compound; symmetry; system; method; result; experiment
CsCuCo2O6; P-1; -; r2SCAN; enthalpy of formation -1.15 eV/atom; -
Sn3O4; P21/c; -; DD-r2SCANH with spin-orbit coupling; minimum direct energy gap less the fundamental gap with the dielectric-dependent hybrid DD-r²SCANH 0.27 eV; -
SrBi2; P21/m; -; r2SCAN+rVV10; enthalpy of formation -0.73 eV/atom; -
PdAuSn8; C222; compare: mixture; LDA against the same mixture; formation energy with respect to competing phases (LDA) -28 meV per atom; -
InSnTe; R-3m; -; r2SCAN+rVV10; enthalpy of formation -0.28 eV/atom; -
CaSiF6; R-3; -; HSE06; atomic volume 15.1 Å^3/atom; -
Ba8PdP; P-6m2; -; r2SCAN; "highest magnetic moment on any atom 0.07 μ_B; saturation magnetic polarisation J_s 0.01 T; Fermi-level spin polarization magnitude 49 %"; -
Ag5Fe3Al2S10; Pm; -; r2SCAN; atomic volume 21.0 Å^3/atom; -
CoRh2Zn; Fm-3m; double counting: fixed, kelvin: 600; PBEsol+DMFT at 600 K with a fixed double counting; "smaller of the magnetic-ion shares of the valence and conduction band edge states in DMFT, taken as 0 when no gap exists or a wide band sets it 0.0 %; average long-lived magnetic moment of the Co atoms from DMFT 1.9 μ_B"; -
Cu3BS3; C2221; -; HSE06; atomic volume 14.4 Å^3/atom; -
Sc2VReC4; P-6m2; -; r2SCAN; atomic volume 10.7 Å^3/atom; -
CeMgGa; P-62m; -; PBEsol with Hubbard-I f levels; theoretical Hubbard-I band gap, where it vanishes or is determined by a 4f level 0.0 eV; -
RbInH2; Pnma; -; r2SCAN; enthalpy of formation -0.24 eV/atom; -
WF3; Pm-3m; -; r2SCAN+U; magnetization M 0.00 Bohr magnetons per atom; -
Ca4LaPt2; C2/c; -; PBE; "calculated density 5.38 g/cm^3; energy relative to the most stable decomposition products -7 meV per atom; atomisation energy per atom 3.99 eV/atom; N(E_F) 0.71 per eV per atom"; -
HgMoO4; C2/c; -; r2SCAN+rVV10; magnetization M 0.00 Bohr magnetons per atom; -
Ta2Ru3Pd3; Pmmm; -; r2SCAN; enthalpy of formation -0.32 eV/atom; -
Mg2RuH4; Cmcm; -; PBE; atomic volume 10.2 Å^3/atom; volume 10.00 Å³/atom (diffraction)
Tl3OI; Pnma; -; r2SCAN+rVV10; enthalpy of formation -0.62 eV/atom; -
stannite CuZn2InSe4; -; -; r2SCANh; atomic volume 23.6 Å^3/atom; -
MnSeI; Pmmn; -; r2SCAN; magnetization M 1.33 Bohr magnetons per atom; -
Ac2Cu2O5; Cmcm; -; r2SCAN; atomic volume 13.6 Å^3/atom; -
Tl2PbGeS4; Cc; -; r2SCAN+rVV10; "calculated density 6.36 g/cm^3; energy relative to the most stable decomposition products 45 meV per atom; atomisation energy per atom 3.54 eV/atom"; Tl2PbGeS4 (monoclinic, P21/c): density 6.38 g/cm³ (calculated from X-ray cell)
KCaSiB7; Pmc21; -; r2SCAN; magnetization M 0.00 Bohr magnetons per atom; -